PF5 (P63/mmc), +2.25% shear strain between [1-100] and [0001]
functional: rev-vdW-DF2
elastic strain energy: 0.055 meV/atom
shear stress τ: 0.059 GPa

B32 LiZn
functional: PBEsol
DOS near E$_{F}$ (about ±0.2 eV): 0.304 states/eV per atom
average electron speed at the Fermi level: 10.15 10⁵ m/s

14H-SiC (P3m1), +1.6% biaxial strain in the (0001) plane
functional: PBEsol
directionally averaged hole effective mass (harmonic mean): 0.502 m_0
average of the two in-plane principal stresses (tension taken as positive): 8.915 GPa
experimental value: unstrained SiC (phase not stated): hole mass = 1 m_e (mean value)

rhombohedral ScAlIn$_{2}$O$_{6}$ (R3, #146)
functional: PBEsol
remark: doubtful
directionally averaged hole effective mass (harmonic mean): 2.434 m_0

cubic RePdAgIn (F$\bar{4}$3m, #216), pressure: 4 GPa
functional: PBEsol
wavenumber of the lowest-lying optical phonon at the Brillouin zone centre (negative if imaginary): 112.3 cm⁻¹

tetragonal Hf$_{2}$ZrO$_{6}$ (I4/mmm, #139), pressure: 8 GPa
functional: r²SCAN
calculated smallest valence-to-conduction band gap at the same k-point: 4.251 eV

MnP-type nickel monosilicide, (010) plane strained biaxially by -2.4%
functional: PBEsol
volume per atom: 11.6 Å³/atom
experimental value: unstrained NiSi (Pnma): volume = 12.15 Å³/atom (diffraction)

hexagonal MnTe (manganese telluride) (P6$_{3}$/mmc, #194), pressure: 1 GPa
functional: vdW-DF
net spin moment: 0.00 μB per atom

hexagonal PbS (lead sulfide) (P6$_{3}$/mmc, #194), NiAs-type before relaxation
functional: r2SCAN+rVV10
Θ$_{D}$ (elastic): 214.2 K
experimental value: PbS (cubic NaCl, Fm-3m): Debye temperature = 225 K (calorimetric, three-dimensional Debye fit, 50 K to room temperature)

rhombohedral InGaO$_{3}$ (R3c, #161), biaxially strained by +1.6% in the (0001) plane, cell otherwise fixed
functional: PBEsol
calculated E$_{g}$: 1.43 eV
experimental value: unstrained InGaO3 (β-Ga2O3 type, C2/m): band gap = 3.3 eV (approximate)

MnAuP (P-62m), on the lattice of MnNiP
functional: PBEsol
net spin moment: 0.43 μB per atom

monoclinic ordered WS$_{0.25}$Se$_{1.75}$ (Pm, #6), (001) plane strained biaxially by +0.5%
functional: PBE+D3(BJ)
directionally averaged hole effective mass (harmonic mean): 0.792 m_0
elastic strain energy: 0.681 meV/atom
average of the two in-plane principal stresses (tension taken as positive): 1.181 GPa